Simulation summary

compound & symmetry & case & method & theoretical bandgap [eV] & expt. \\
\hline
cubic potassium antimonide & - & under an applied pressure of 2 GPa & PBE & 1.13 & K3Sb (cubic, Fm-3m): band gap = 1.4 eV (p-type) \\
trigonal gallium aluminum nitride (GaAl$_2$N$_3$) & P$\bar{3}$m1 & +3.6% (10$\bar{1}$0) biaxial strain & PBEsol & 1.95 & GaAl2N3 (alloy, P63mc): band gap = 4.87 eV (film, optical transmittance and reflectance) \\
trigonal ruthenium cobalt nickel silicide (RuCoNiSi$_6$) & P3m1 & applied [0001]–[1$\bar{1}$00] shear of +2.25% & revPBE & 0.00 & - \\
orthorhombic SnTiSi$_2$O$_8$ & Immm & - & revTPSS & 2.06 & - \\
orthorhombic Nb$_2$CSi & Pmmn & using the Hf$_2$CSi cell parameters & r2SCAN & 0.00 & - \\
B19 TiPt & Pmma & on the lattice of MoPt & PBEsol & 0.00 & - \\
hexagonal NaMg$_{14}$V intermetallic & P$\bar{6}$m2 & +1.6% (0001) biaxial strain & PBEsol & 0.00 & - \\
SbAlO3 & P4mm & at 2 GPa & HSE06@PBE & 2.15 & - \\
tetragonal zirconium titanate (ZrTiO$_4$) & I$\bar{4}$m2 & -1% (001) biaxial strain & PBEsol & 2.35 & unstrained ZrTiO4 (alloy, Pbcn): band gap = 3.65 eV (diffuse reflectance at room temperature) \\
monoclinic W$_3$Ta$_5$ intermetallic & P2/m & - & RPBE & 0.00 & - \\
B3 beryllium sulfide & - & - & PBE & 3.15 & band gap = 5.5 eV \\
Hf2TiSe6 & P-3m1 & on the lattice of Hf2ZrSe6 & PBEsol & 0.00 & - \\
tetragonal lanthanum scandium aluminum oxide (La$_2$ScAlO$_6$) & P4/mmm & - & PW91 & 3.04 & - \\
h-boron nitride & - & -3% (0001) biaxial strain & HSE06@PBE & 5.06 & unstrained BN (hexagonal, P63/mmc): band gap = 5.9 eV \\
cubic zinc telluride & - & - & HSE06 & 1.99 & band gap = 2.39 eV (2 K) \\
BaSrTi2O6 & R3m & - & GW (G₀W₀@PBEsol) & 3.71 & Ba0.5Sr0.5TiO3 (alloy, Pm-3m): optical gap = 3.05 eV (film, spin-coated at 5500 rpm on Si(100), annealed 850 C, reflectance Tauc plot) \\
anhydrite II (calcium sulfate) & - & -1.6% (001) biaxial strain & HSE06@PBE & 8.24 & - \\
trigonal lanthanum yttrium lutetium oxide (La$_2$Y$_2$Lu$_2$O$_9$) & P3m1 & [0001] axis strained uniaxially by +2.4% & HSEsol & 5.05 & - \\
CdHgIn2Al2O8 & Pm & - & AM05 & 0.60 & - \\
cubic sodium lithium selenide (NaLiSe) & F$\bar{4}$3m & under biaxial strain of -2.25% in the (001) plane, other dimensions fixed & GW (G₀W₀@PBE) & 4.24 & - \\
orthorhombic strontium tin zirconium oxide (Sr$_2$SnZrO$_6$) & Amm2 & under an applied pressure of 2 GPa & HSE06@PBE & 4.16 & - \\
MoSeTe & - & nanosheet & HSE06 & 1.76 & - \\
SiO2 & Fd-3m & +1% biaxial strain in the (111) plane, other dimensions held & PBE0@PBE & 7.87 & unstrained SiO2 (phase not stated): band gap = 9.0 eV (indirect) \\
orthorhombic niobium tungsten vanadium oxide (Nb$_2$WVO$_8$) & Cmm2 & under biaxial strain of -4.5% in the (001) plane, other dimensions fixed & LAK & 0.00 & - \\
cubic Laves phase Pt$_2$Na & - & under an applied pressure of 2.5 GPa & rSCAN & 0.00 & - \\
Mg2Zn2SeTe3 & Fmm2 & -1.5% uniaxial strain along [100] & HSE06@PBE & 2.26 & - \\
rutile TiO2 & P42/mnm & +2.4% biaxial strain in the (110) plane, other dimensions held & HSEsol & 3.13 & unstrained TiO2 (rutile, P42/mnm): band gap = 3.0 eV (bulk) \\
zinc-blende GaAs & F-43m & +2% biaxial strain in the (110) plane, other dimensions held & HSE06@PBE & 0.81 & unstrained GaAs (zincblende, F-43m): band gap = 1.43 eV \\
orthorhombic niobium tungsten hafnium selenide (NbW$_2$HfSe$_8$) & Pmm2 & - & MS2 & 0.00 & - \\
cubic GeSi$_5$N$_8$ & F$\bar{4}$3m & - & PBEsol & 3.41 & - \\
monoclinic magnesium zinc oxide (MgZnO$_2$) & Cm & - & PBE+D3(BJ) & 1.97 & Mg0.5Zn0.5O (alloy): band gap = 4.5 eV (film) \\
rhombohedral Ag$_2$Ge$_2$O$_3$ & R$\bar{3}$m & under an applied pressure of 6 GPa & HSE06@PBE & 2.20 & - \\